CSi (P3m1, No. 156), uniaxial strain ε = -1.5% along [11-20] / r2SCAN / cell volume per atom 10.2 Å³/atom [experiment: unstrained CSi (27-layer polytype, R3m): volume = 10.34 Å³/atom (diffraction)]